Formula	Symmetry	Case	Method	Remark	Result	experiment
MgCN₂	No. 166	-0.5% isotropic strain within the (112̄0) plane	M06-SX	-	calculated lowest direct band-gap energy E_dir 6.104 eV	-
Be₈CoIrAl₂	No. 115	[100] axis strained uniaxially by +0.5%	PBEsol0	doubtful: the k-points may have missed a band edge, or a crossing of bands	calculated lowest direct band-gap energy E_dir 1.633 eV	-
Sr₄CuAuSb₂	No. 123	same cell size and shape as Sr₄CuAuBi₂	GGA-PBEsol	-	calculated lowest direct band-gap energy E_dir 0.286 eV	-
TiPt₂S₃Se₃	No. 156	-1.6% isotropic strain within the (0001) plane	r²SCAN+rVV10	-	calculated lowest direct band-gap energy E_dir 0.388 eV	-
Ti₂SnPtS₈	No. 10	-1% isotropic strain within the (001) plane	HSE06+D3(BJ)	-	calculated lowest direct band-gap energy E_dir 1.358 eV	-
AgNCO	No. 11	-	TPSS	-	calculated lowest direct band-gap energy E_dir 3.309 eV	-
zinc-blende BeTe	-	-	GGA-PBEsol	-	calculated lowest direct band-gap energy E_dir 3.606 eV	smallest direct gap 4.1 eV (zinc blende, 300 K, optical reflection)
C2H6N10S2	P-1	+0.5% biaxial strain in the (001) plane	r²SCAN+D4	-	calculated lowest direct band-gap energy E_dir 2.622 eV	-
BiOF	R-3m	-	HISS	-	calculated lowest direct band-gap energy E_dir 5.226 eV	BiOF (P4/nmm): band gap 3.6 eV (direct)
C₉H₇N₅	No. 2	-	DD-r²SCANH	-	calculated lowest direct band-gap energy E_dir 6.454 eV	-
InAl₅P₂As₄	No. 156	pressurized to 2 GPa	HSE	-	calculated lowest direct band-gap energy E_dir 2.021 eV; hole effective mass (harmonic mean over directions) 0.312 m₀	-
HfZrSnS₆	No. 148	same cell size and shape as HfTiSnS₆	r²SCAN+rVV10	-	calculated lowest direct band-gap energy E_dir 1.386 eV	-
MgBi₂O₆	No. 162	-	GGA-PBEsol	-	calculated lowest direct band-gap energy E_dir 0.197 eV	MgBi2O6 (P42/mnm): band gap 1.8 eV (powder, optical band gap)
Na2AgTl3S6	C2/m	+2.25% biaxial strain in the (001) plane	HSE	-	calculated lowest direct band-gap energy E_dir 1.056 eV; E(ε) − E(0) 6.934 meV per atom; average in-plane stress (σxx + σyy)/2 (tensile > 0) 2.209 GPa	-
NaLaIn₂I₆	No. 146	[0001] axis strained uniaxially by -1.5%	r²SCAN-L	-	calculated lowest direct band-gap energy E_dir 2.577 eV	-
CH₄N₂S	No. 18	pressurized to 0.5 GPa	DFT-LDA	-	calculated lowest direct band-gap energy E_dir 3.389 eV	-